{"compound": "C4H5Cl3O3", "space_group": "P-1", "system": "at 6 GPa", "method": "PET-MAD-S 1.6+D3(BJ) (machine-learned potential)", "volume [Å³/atom]": 10}
{"compound": "Nb2Se3", "space_group": "P21/m", "system": "+1.5% shear strain between [001] and [010]", "method": "hybrid DFT (HSE06)", "calculated band gap [eV]": 0.0, "experiment": "unstrained Nb2Se3 (P21/m): band gap = 0 eV (a metal, no gap)"}
{"compound": "Al₂Ni₃Zn", "space_group": "P4/mmm, #123", "method": "DFT (LDA)", "calculated band gap [eV]": 0.0}
{"compound": "Li2AgP", "space_group": "Cmcm", "method": "PET-OMAD-S (machine-learned potential)", "formation energy [eV/atom]": -0.5}
{"compound": "Ca₃InNi₈", "space_group": "R3m, #160", "system": "at 20 GPa", "method": "DFT (r2SCAN)", "density of states within about 0.4 eV of the Fermi level [states/eV per atom]": 0.661}
{"compound": "C₂NSi₃W₆", "space_group": "P2, #3", "system": "+1% biaxial strain in the (001) plane", "method": "DFT (LDA)", "density of states within about 0.4 eV of the Fermi level [states/eV per atom]": 0.478}
{"compound": "MoTa₆", "space_group": "I4/mmm, #139", "system": "-4.5% biaxial strain in the (110) plane", "method": "SCAN+rVV10", "calculated band gap [eV]": 0.0}
{"compound": "L12 Pt₃Ti", "space_group": "Pm3̄m, #221", "method": "DFT (r2SCAN)", "remark": "doubtful", "density of states within about 0.2 eV of the Fermi level [states/eV per atom]": 0.385}
{"compound": "Br₆Cs₂KY", "space_group": "Fm3̄m, #225", "system": "+2.4% biaxial strain in the (001) plane", "method": "DFT (PBEsol)", "mean electron effective mass [m_e]": 0.37}
{"compound": "Al₅As₅InSb", "space_group": "Cm, #8", "method": "GW (G0W0 from HSE06)", "calculated band gap [eV]": 1.8}
{"compound": "TiMoTaC3", "space_group": "P3m1", "method": "hybrid DFT (HSE06)", "volume [Å³/atom]": 10}
{"compound": "CoSc₃Zn₂", "space_group": "P4/mmm, #123", "method": "AM05+SOC", "net magnetic moment [μB/atom]": 0.0}
{"compound": "Hf2Co2Au", "space_group": "P4/mbm", "method": "DFT (PBEsol)", "formation energy [eV/atom]": -0.5}
{"compound": "CdCu₄Zr", "space_group": "F4̄3m, #216", "system": "on the lattice of ZrCu4Zn", "method": "DFT (PBEsol)", "bulk modulus [GPa]": 186}
{"compound": "ordered ZrS₀.₂SeTe₀.₈", "space_group": "P3m1, #156", "method": "rev-vdW-DF2", "density of states within about 0.4 eV of the Fermi level [states/eV per atom]": 0.311}
{"compound": "Br₄Si", "space_group": "I4̄3m, #217", "method": "SevenNet-l3i5+D3(BJ) (machine-learned potential)", "volume [Å³/atom]": 39, "experiment": "Br4Si (P21/c): volume = 33.91 Å³/atom (147 K, diffraction)"}